First-principles data

compound & symmetry & theory & remark & result & experiment \\
\hline
hexagonal Al$_{3}$Co & P6$_{3}$/mmc, No. 194 & DFT-HSE06 & - & volume 14 Å³ per atom & - \\
BaPtCdGa2 & I-4m2 & vdW-DF2 & doubtful: it relaxed to a cell whose proportions differ from the given one's by over 8% & density of states within about 0.2 eV of the Fermi level 0.506 states/eV per atom & - \\
gamma-gallium(II) selenide & R3m, No. 160 & HSE06+D3 & - & volume 25 Å³ per atom & GaSe (P63/mmc): volume = 24.24 Å³/atom (diffraction) \\
monoclinic Ti$_{2}$LuYO$_{7}$ & C2, No. 5 & DFT-PBEsol & doubtful & hole mass (harmonic mean over directions) 1.352 m_e & - \\